At the PBE+D3 level, 2H-SnS$_{2}$ (biaxially strained by -3% in the (0001) plane) shows a hole mass (harmonic mean over directions) of 0.508 m_e.
According to DFT-PBEsol, Mg2PI [R-3m] has a lowest optical phonon at the zone centre (negative if imaginary) of 23.73 cm⁻¹, a mean electronic relative permittivity of 7.556, a mean linear thermal expansion coefficient at 300 K of 21.42 10⁻⁶/K, a thermal expansion coefficient across the c axis at 300 K of 17.00 10⁻⁶/K, a thermal expansion coefficient along the c axis at 300 K of 30.26 10⁻⁶/K and a mean Grüneisen parameter at 300 K of 1.832.
Measurements on unstrained BeSe (F-43m) find a band gap of 4.2 eV. According to GW (G0W0 from PBE), zinc-blende BeSe [F-43m] (-2.4% uniaxial strain along [110]) has a theoretical band gap of 3.48 eV.
According to DFT-PBEsol, CuSn$_{2}$ [P-3m1] has a volume of 21.4 Å³ per atom.
Experimentally, ZnS (F-43m) has a = 5.4 Å (sphalerite) and a density of 4.1 g/cm³ (zinc blende, average for mineral). At the DFT-PBEsol level, sphalerite (ZnS) shows a lattice constant a of 5.355 Å, a density of 4.215 g/cm³, a mean distance to the nearest neighbour of 2.319 Å, a shortest distance from S to its first shell of neighbours of 2.319 Å and a longest distance from S to its first shell of neighbours of 2.319 Å.
According to DFT (r2SCAN), hexagonal La$_{2}$O$_{2}$S (biaxially strained by +1.5% in the (0001) plane) has an electron effective mass of 0.98 electron masses.
According to DFT-PBE, HgCdMgS$_{3}$ [P3m1] has an electron effective mass of 0.11 electron masses.
According to DFT (LDA), half-Heusler PdTiGe has an elastic constant C44 of 81.59 GPa, a Poisson's ratio (Hill average) of 0.339, a longitudinal speed of sound in a polycrystal of 5.620 km/s, a transverse speed of sound in a polycrystal of 2.772 km/s and an elastic Debye temperature of 363.7 K.
At the DFT-PBEsol level, alpha-Sn [Fd-3m] (-1% uniaxial strain along [111]) shows a density of states within about 0.2 eV of the Fermi level of 0.070 states/eV per atom, an energy relative to the unstrained cell of 0.566 meV/atom and a uniaxial stress, positive in tension of -0.581 GPa.
In experiments on NbAs (tetragonal, I41md), the bulk modulus is 180 GPa (high-pressure XRD). According to PET-OMAD-S (machine-learned potential), NbAs [I41md] (at 2.5 GPa) has a bulk modulus of 166 GPa.
According to DFT-PBEsol, AlB2-type YB$_{2}$ (at 4 GPa) has an elastic Debye temperature of 819.8 K.
At the DFT-PBEsol level, ReP$_{2}$ [P6$_{3}$/mmc] shows a formation energy of 0.16 eV per atom.